Simulation summary

* Cl1 In1 S1 (P3m1, trigonal): r2SCAN0 calculated band gap 4.15 eV
* ordered HgSi0.5Ge0.5P2 (I-4, tetragonal): DFT-PBEsol (remark: doubtful) mean electronic relative permittivity 15.51, long-wavelength refractive index (mean over directions) 3.939
* Ag3 Cd1 (P-6m2, hexagonal): DFT-PBEsol resistivity times mean free path, ρλ (along c) 9.060 10⁻¹⁶ Ω m²
* MgZn3SSe3 (Pmm2): SCAN0 calculated smallest direct gap 3.756 eV
* Bi2 Pb2 S1 Te4 (R3m, rhombohedral): hybrid DFT (HSE06) calculated band gap 0.55 eV
* Al1 Ni2 Pd1 (P4/mmm, tetragonal), ε_[001] = -1%, uniaxial: HISS lowest optical phonon at the zone centre (negative if imaginary) 142.4 cm⁻¹
* GeTa2C2Sn (I-4m2): DFT-PBEsol volume 17.2 Å³ per atom
* GeO2 (Pa-3): HISS calculated smallest direct gap 4.715 eV [experiment: GeO2 (rutile, P42/mnm): band gap 4.68 eV (10 K, optical absorption)]
* Cl1 Sb1 Te1 (C2/m, monoclinic), same cell size and shape as SbSeCl: r2SCAN+D3(BJ) (remark: without LO-TO splitting) top optical phonon 198 cm⁻¹
* L21 TiPd2In: rVV10 lowest optical phonon at the zone centre (negative if imaginary) 93.74 cm⁻¹
* Pt2 S6 Sn1 (C2/m, monoclinic): rVV10 lowest optical phonon at the zone centre (negative if imaginary) 74.43 cm⁻¹
* Bi1 O10 Ta1 V2 (Amm2, orthorhombic), same cell size and shape as TaNbV2O10: hybrid DFT (HSE06) calculated smallest direct gap 2.562 eV